formula, space group, system, lab value, method, V/N [A^3/atom]
ZrMoZn4, "F-43m, cubic", -, -, rMS-RPBEl, 15.0
Al2Zr2O7, "Fd-3m, cubic", -, -, GGA-PBEsol, 10.9
Nb5Mo, "Cmmm, orthorhombic", -3.6% uniaxial strain along [010], -, r²SCAN, 17.5
Li3Sn, "Fm-3m, cubic", at 3 GPa, -, GGA-PBEsol, 15.8
ZnSiN2, P3m1, at 9 GPa, -, r²SCAN, 10.0
Ge5Sb3, "Pm-3m, cubic", -, -, HSEsol, 22.3
RhPt, "P4/nmm, tetragonal", -, -, DFT-LDA, 14.0
BeCd2Zn3Te6, "P3m1, trigonal", -, -, GGA-PBEsol, 28.9
ordered K0.5Na0.5CsSe, "P4mm, tetragonal", -, -, GGA-PBEsol, 38.5
BaCaIrAgN, "Imma, orthorhombic", -, -, r²SCAN, 22.4
Cs2K2ZnP2, R-3m, -, -, r²SCAN, 38.7
ordered CdS0.6Se0.4, "R-3m, rhombohedral", -, -, HSE, 21.3
Zr6Ga2FeN3, C2/m, -, -, GGA-PBEsol, 15.5
Cs2PbCl3I, "I4mm, tetragonal", -, -, GGA-PBEsol, 40.7
dizirconium silicide, "I4/mcm, tetragonal", +0.8% biaxial strain in the (001) plane, unstrained Zr2Si (I4/mcm): volume 19.29 Å³/atom (diffraction), GGA-PBEsol, 19.1
ordered In0.25Al0.75P0.75As0.25, "Pmm2, orthorhombic", +1.5% biaxial strain in the (001) plane, -, r2SCAN+D3(BJ), 22.3
Cd5ZnSeS3Te2, Cm, -2% biaxial strain in the (010) plane, -, r2SCAN+D4, 27.1
Cd2ThS4, "Cmmm, orthorhombic", -, -, SevenNet-l3i5 (machine-learned potential), 25.1
Bi2SiO5, Cmc21, -3% uniaxial strain along [100], -, r2SCAN+D3(BJ)-ATM+SOC, 13.6
CeCoGe3, "I4mm, tetragonal", -, volume 18.34 Å³/atom (diffraction), GGA-PBEsol, 17.4
CsKNaSb, "P-3m1, trigonal", -, -, GGA-PBEsol, 40.2
SiAsH, "R3m, rhombohedral", -, -, r2SCAN+D3(BJ), 19.1
Hf2Nb2CN3, P4mm, -, -, HSE, 11.2
HfZrAg, "P4/nmm, tetragonal", -, -, HSE, 21.1